First-principles data

titanium nickel silicide Ti3NiSi8 [Cmmm] | DFT-PBE | calculated bandgap: 0.00 eV
wurtzite GaP [P63mc] | hybrid DFT (HSE06) | calculated bandgap: 2.11 eV [experimental value: GaP (P63mc): band gap = 2.19 eV (nanostructure, film, 10 K, photoluminescence excitation)]
lithium magnesium bismuth oxide LiMg14BiO16 [P4/mmm] | DFT-PBEsol | calculated bandgap: 2.35 eV
copper zinc germanide Cu6ZnGe [P-6m2], uniaxial strain ∥ [0001]: +1% | DFT-PBEsol | calculated bandgap: 0.00 eV
gallium nitride GaN | DFT-PBE | calculated bandgap: 1.71 eV [experimental value: band gap = 3.39 eV (2H, 300 K)]
hafnium tungsten oxide HfWO4 [Cmmm] | DFT-PBE | calculated bandgap: 0.00 eV
titanium cobalt nickel silicide TiCo4Ni3Si4 [Pm] | DFT-PBE | calculated bandgap: 0.00 eV
La2SbF2Cl [P4mm], lattice fixed to that of La2AsF2Cl | hybrid DFT (HSE06) | calculated bandgap: 0.49 eV
ScVCl6 [P-31m] | hybrid DFT (HSE06) | calculated bandgap: 0.00 eV
intermetallic Mo5Cr2 [Fmmm], (001) in-plane biaxial strain of +2% | DFT-PBEsol | calculated bandgap: 0.00 eV
Ti3VSi4 [Pmmm], +3% biaxial strain in the (010) plane | DFT-PBE | calculated bandgap: 0.00 eV
vacancy-ordered double perovskite Cs2SnBr6 [Fm-3m] | PBE+D3(BJ) | calculated bandgap: 1.33 eV
ordered Cd0.5Zn0.5F2 [Cmmm] | GW (G0W0@PBE) | calculated bandgap: 6.04 eV
In4P3N [P-43m] | DFT-PBEsol | calculated bandgap: 0.00 eV
GeSi2 [Cm], uniaxial strain ∥ [010]: +2% | HSE06@PBE | calculated bandgap: 0.84 eV
Sr2TiTaO6 [P4/mmm] | PBE+rVV10L | calculated bandgap: 0.00 eV
sodium lanthanum titanium sulfide NaLaTi2S6 [Amm2] | rSCAN | calculated bandgap: 0.33 eV
magnesium zinc oxide Mg2ZnO3 [P-3m1], under uniaxial strain of -3.6% in the [0001] direction, other dimensions fixed | GW (G0W0@PBE) | calculated bandgap: 5.11 eV
In3P2As [I-4m2] | PBEsol0 | calculated bandgap: 1.25 eV
In2Ga2AlAs5 [C2] | HSE06@PBE | calculated bandgap: 0.99 eV
Cs2In2Br3Cl3 [Fmm2] | HSE06@PBE | calculated bandgap: 1.39 eV
InGaSeTe [P-3m1], +1% biaxial strain in the (0001) plane | PBE+D3(BJ) | calculated bandgap: 0.00 eV
In3GaSbAs3 [Pmm2], (001) in-plane biaxial strain of +2% | PBEsol0 | calculated bandgap: 0.69 eV
ordered TiSe0.5Te1.5 [P-3m1] | PBE+D3(BJ) | calculated bandgap: 0.00 eV
copper aluminum sulfide CuAlS2 [I-42d], lattice fixed to that of CuAlSe2 | DFT-PBEsol | calculated bandgap: 0.90 eV [experimental value: unstrained CuAlS2 (chalcopyrite, I-42d): band gap = 3.49 eV]
barium calcium titanium oxide BaCaTi2O6 [P4/mmm] | DFT-PBE | calculated bandgap: 1.73 eV
indium aluminum nitride In2AlN3 [P-3m1], uniaxial strain ∥ [11-20]: +1.2% | HSE06@PBE | calculated bandgap: 1.84 eV
In2Ga4ScAlSe12 [P1] | RPBE | calculated bandgap: 0.73 eV
β-Sn3N4 [P63/m] | HSE03 | calculated bandgap: 1.19 eV [experimental value: Sn3N4 (Fd-3m): band gap = 1.6 eV (powder, soft X-ray absorption and emission spectroscopy)]
Hf3Zr5N8 [P-6m2], P-6m2 order with 12% unlike pairs | DFT (r2SCAN) | calculated bandgap: 0.00 eV
ordered In0.5Ga0.5P [P3m1] | GW (G0W0@PBE) | calculated bandgap: 1.13 eV [experimental value: In0.5Ga0.5P (alloy, F-43m): band gap = 1.92 eV (298 K, totally disordered alloy, near 1:1 Ga:In)]
ZrSiN2 [Pmmn] | DFT-PBE | calculated bandgap: 0.00 eV